DFT results

| compound | symmetry | system | experiment | method | computed smallest direct gap [eV] |
|---|---|---|---|---|---|
| Zn2GeO4 | I-42m, No. 121 | in the Zn2SiO4 lattice | unstrained Zn2GeO4 (R-3): band gap = 4.9 eV (300 K) | LDA | 2.349 |
| Ba3Lu4O9 | R3, No. 146 | [1-100], [0001] shear strain component = +0.75% | unstrained Ba3Lu4O9 (R3): band gap = 5.64 eV (powder, diffuse reflectance) | HISS+SOC | 5.694 |
| spinel CdIn2O4 | - | - | - | SOGGA11 | 1.713 |
| AlSiCN | P3m1, No. 156 | uniaxially strained by -2.4% along [11-20], zero transverse strain | - | DD-r²SCANH | 5.976 |
| K2CdSiO4 | I-4 | - | - | QSGW | 7.021 |
| GaBAs2 | R3m, No. 160 | - | - | M08-SO | 3.264 |
| BaSr2ZnSi2O8 | P-3m1, No. 164 | -0.75% equibiaxial strain in (11-20) | - | DD-r²SCANH | 8.285 |
| HgZnSSe | R3m, No. 160 | - | - | HSE | 1.210 |